{"compound": "Mo3WSSe7", "space_group": "Pm", "method": "HISS", "theoretical band gap [eV]": 1.39}
{"compound": "Cs2AuF", "space_group": "R-3m", "method": "DD-RSH-CAM+SOC", "theoretical band gap [eV]": 3.75}
{"compound": "Al4BP5", "space_group": "R3m", "system": "on the lattice of Al4BAs5", "method": "HSE06", "theoretical band gap [eV]": 1.51}
{"compound": "Si4Ge2SnC", "space_group": "Cm", "method": "HSE06", "theoretical band gap [eV]": 0.00}
{"compound": "Mg2CdZnSe4", "space_group": "I-42m", "system": "with the lattice vectors of Mg2CdZnS4", "method": "PBEsol+D3(BJ)+U", "theoretical band gap [eV]": 2.30}
{"compound": "SrRhP", "space_group": "P-6m2", "method": "HISS", "theoretical band gap [eV]": 0.00}
{"compound": "Sn3Ge2S10", "space_group": "P-3m1", "system": "with the lattice vectors of Sn3Ge2Se10", "method": "r²SCAN+rVV10", "remark": "doubtful: it relaxed to a cell whose proportions differ from the given one's by over 8%", "theoretical band gap [eV]": 0.65}
{"compound": "SiH", "space_group": "R-3m", "method": "CAM-B3LYP", "theoretical band gap [eV]": 5.71}
{"compound": "CdZrZn", "space_group": "P4/nmm", "method": "r²SCAN+SOC", "theoretical band gap [eV]": 0.00}
{"compound": "GaB2As2Sb", "space_group": "P3m1", "method": "PBEsol", "theoretical band gap [eV]": 0.30}
{"compound": "Rb2SeCl4Br2", "space_group": "I4/mmm", "method": "PBEsol", "theoretical band gap [eV]": 2.00}
{"compound": "InGeCrF6", "space_group": "P3", "system": "+0.75% axial strain in the [11-20] direction", "method": "HSE06", "theoretical band gap [eV]": 3.46}
{"compound": "MgZnS2", "space_group": "Pmc21", "method": "Hartree-Fock", "theoretical band gap [eV]": 10.15}
{"compound": "LaZnPN", "space_group": "R3m", "method": "r2SCAN", "theoretical band gap [eV]": 0.00}
{"compound": "Sr2Cu3O5", "space_group": "Cmmm", "method": "BEEF-vdW", "theoretical band gap [eV]": 0.00}
{"compound": "Ca3BAsO3", "space_group": "P63/mmc", "method": "HSE06", "theoretical band gap [eV]": 3.05}
{"compound": "Y3ZnCd2In6", "space_group": "C2/m", "method": "HSEsol+SOC", "theoretical band gap [eV]": 0.00}
{"compound": "Si5C", "space_group": "P-6m2", "system": "-3% axial strain in the [1-100] direction", "method": "HSE06", "theoretical band gap [eV]": 0.00}
{"compound": "Bi2In2S5O", "space_group": "P1", "system": "-2.25% (010) biaxial strain", "method": "PBEsol", "theoretical band gap [eV]": 1.13}
{"compound": "diantimony trisulfide", "space_group": "P-1", "method": "DSH", "theoretical band gap [eV]": 2.52, "experimental value": "Sb2S3 (orthorhombic): band gap 1.7 eV (0 K, approximate)"}
{"compound": "MnAl2", "space_group": "P4/mmm", "system": "on the lattice of MnGa2", "method": "rSCAN", "theoretical band gap [eV]": 0.00}
{"compound": "CrSn2", "space_group": "I4/mmm", "method": "LAK", "theoretical band gap [eV]": 0.23}
{"compound": "CaSnF6", "space_group": "P312", "system": "at 8 GPa", "method": "QSGW", "theoretical band gap [eV]": 11.89}
{"compound": "Cs2MgPbSe4", "space_group": "I-42m", "method": "optB86b-vdW", "theoretical band gap [eV]": 0.97}
{"compound": "BaPtSe6", "space_group": "P-1", "method": "HSE06", "theoretical band gap [eV]": 1.20}
{"compound": "Mg3Lu", "space_group": "Fm-3m", "method": "HSE06", "theoretical band gap [eV]": 0.00}
{"compound": "CsLaMo2O8", "space_group": "P-3m1", "method": "PBEsol", "remark": "doubtful: two programs disagree under PBEsol", "theoretical band gap [eV]": 4.17}
{"compound": "KAgZrF6", "space_group": "P312", "system": "at 5 GPa", "method": "HSE06", "theoretical band gap [eV]": 5.29}
{"compound": "rutile GeO2", "space_group": "P42/mnm", "method": "HSE06", "theoretical band gap [eV]": 3.69, "experimental value": "band gap 4.68 eV (rutile, 10 K, optical absorption)"}
{"compound": "CdZn2O3", "space_group": "P63mc", "system": "on the lattice of MgZn2O3", "method": "HSE06", "theoretical band gap [eV]": 1.70}
{"compound": "BaSrAuAs", "space_group": "F-43m", "method": "M06-2X", "theoretical band gap [eV]": 2.73}
{"compound": "Cs2ZnPbCl6", "space_group": "Fm-3m", "method": "r²SCAN50", "theoretical band gap [eV]": 6.20}